First-principles data

| crystal | space group | observed | functional | result |
|---|---|---|---|---|
| MgSbS<sub>2</sub>Cl | C2/m | - | PET-OMAD-S (machine-learned potential) | Hill shear modulus 23.63 GPa; E<sub>VRH</sub> 58.15 GPa; highest zone-center phonon frequency of the computed cell 349.4 cm-1; Poisson's ratio (Voigt–Reuss–Hill average) 0.230; aggregate compressional wave velocity V<sub>P</sub> 4.252 km/s; transverse elastic wave velocity in the polycrystal 2.516 km/s |
| NiGa<sub>2</sub>S<sub>4</sub> | C2/m | NiGa2S4 (trigonal layered, P-3m1): optical gap = 1.5 eV (single crystal, reflectance with Kramers-Kronig analysis) | rVV10 | calculated E<sub>g</sub> 0.20 eV |